Computed values

When the (010) surface of FrZnI3 in Cmc21 (14.7 Å film) is calculated with DFT-HSE06, the calculated direct band gap is 4.083 eV.

When an atomically thin sheet of RaGa2Br6 (radium gallium bromide) in R3, no. 146 (N = 2 layers) is calculated with rVV10, the calculated direct band gap is 2.880 eV.

We ran HISS on the (010) surface of RaCoN3 in C2/m (8.9 Å film) and found that its calculated direct band gap is 0.581 eV.

When the (010) surface of La4Bi2AsN2 in C2/m (8.3 Å film) is calculated with DFT-HSE06, the calculated direct band gap is 0.389 eV.

Experiment gives Al0.8In0.2N (alloy, P63mc) a band gap of 4.44 eV (film, in the basal plane, 300 K, spectroscopic ellipsometry). When InAl4N5 (indium aluminum nitride) in I-4, no. 82 is calculated with DFT-PBEsol, the calculated direct band gap is 2.775 eV.

When the (100) surface of AgBiSTe in P4/nmm (9.4 Å film) is calculated with DFT-HSE06, the calculated direct band gap is 1.150 eV.

When InGa2AlO6 (indium gallium aluminum oxide) in C2/c, no. 15 is calculated with DFT-PBEsol, the calculated direct band gap is 2.038 eV.

When the (110) surface of Ba2Ti3Se8 in C2/m (19.8 Å film) is calculated with DFT-HSE06, the calculated direct band gap is 1.501 eV.

We ran HSE06+D3 on a sheet of HfZrS3Se in C2/m (3 layers) and found that its calculated direct band gap is 1.581 eV.

Experimentally, BP (F-43m) has a smallest direct gap of 4.25 eV (film, photo- and electroreflectance). We ran DFT (LDA) on cubic BP and found that its calculated direct band gap is 3.380 eV.

In experiments on GaP0.6As0.4 (alloy, F-43m), the smallest direct gap is 2.16 eV (polycrystal, 1e+17 carriers per cm³, 300 K, electroreflectance). We ran HSE06@PBE on Ga5P3As2 in C2 and found that its calculated direct band gap is 2.094 eV.

When GaAl4N5 (gallium aluminum nitride) in I4/m, no. 87 is calculated with vdW-DF3-opt2, the calculated direct band gap is 3.816 eV.

Experiment gives bulk PdS (P42/m) a band gap of 1.6 eV. We ran DFT-HSE06 on a (101)-oriented surface of PdS (palladium sulfide) in P4_2/mmc, no. 131 (d_slab = 15.1 Å) and found that its calculated direct band gap is 1.124 eV.

We ran DFT-HSE06 on the In3Ga2As2Sb3(11-20) surface in R3m, no. 160 (d_slab = 6.6 Å) and found that its calculated direct band gap is 1.033 eV.

We ran DFT-HSE06 on a (10-11)-oriented surface of BaCa2P2 (barium calcium phosphide) in P-3m1, no. 164 (d_slab = 14.5 Å) and found that its calculated direct band gap is 2.277 eV.

We ran DFT-PBEsol on a (11-20)-oriented surface of KTe (potassium telluride) in P6_3/mmc, no. 194 (d_slab = 13.9 Å) and found that its calculated direct band gap is 0.772 eV.

When hexagonal K3Bi in P6_3/mmc, no. 194 is calculated with DFT-HSE06, the calculated direct band gap is 0.478 eV.

When the K2HOCl(100) surface in P2_1/m, no. 11 (d_slab = 12.1 Å) is calculated with PBEsol+D3(BJ), the calculated direct band gap is 3.471 eV.

We ran DFT-HSE06 on a (100)-oriented surface of PtSnS (platinum tin sulfide) in Pca2_1, no. 29 (d_slab = 6.1 Å) and found that its calculated direct band gap is 1.830 eV.

When a (11-20)-oriented surface of Rb2K2CdP2 (rubidium potassium cadmium phosphide) in R-3m, no. 166 (d_slab = 8.7 Å) is calculated with DFT-HSE06, the calculated direct band gap is 0.800 eV.

When a (100) film of CsBi2F7 (about 7 Å thick (on the ordered crystal's own axes)) is calculated with HSEsol, the calculated direct band gap is 4.971 eV.

We ran PBEsol+D3(BJ) on an atomically thin sheet of SrS2O6 in R3, no. 146 (N = 3 layers) (remark: doubtful: the cells may differ in a second way, such as a distortion that only some of them made, so their differences needn't come from the stated change) and found that its calculated direct band gap is 5.739 eV.

When a (001)-oriented surface of In2GaAlSe6 (indium gallium aluminum selenide) in C2/c, no. 15 (d_slab = 7.9 Å) is calculated with DFT-HSE06, the calculated direct band gap is 2.343 eV.

Experimentally, bulk Ge2SSe (alloy, Pnma) has a smallest direct gap of 1.38 eV (polarised absorption and photoreflectance). When an atomically thin sheet of Ge2SSe in P2_1/c, no. 14 (N = 2 layers) is calculated with GW (G0W0 from r2SCAN), the calculated direct band gap is 2.229 eV.